Simulation summary

[r2SCAN] MgO(001) surface (Fm-3m), film thickness 4.2 Å: surface energy per unit area = 1.1 J m⁻² [measured: surface energy = 1.15 J/m² ((001) face, extrapolated to 0 K)]
[SevenNet-l3i5 (machine-learned potential)] rock-salt NaF: mean atomic volume = 13 A^3/atom [measured: volume = 12.49 Å³/atom (341 K, diffraction)]
[r2SCAN] ordered CoGe0.5Si0.5 (P2_1): lattice parameter along the a axis = 4.484 Å, b lattice parameter = 4.477 Å, c-axis length = 8.967 Å, β angle of the conventional unit cell = 90.14 deg
[PBE+D3(BJ)] 2H-WS2 (P6_3/mmc), F_S center, +2.4% biaxial strain in the (0001) plane, 1/16 doping: lattice parameter along the a axis = 3.229 Å, c-axis length = 12.00 Å, avg. dopant–NN distance (3 neighbors) = 2.343 Å, lattice volume change on a per-atom basis = -0.426 %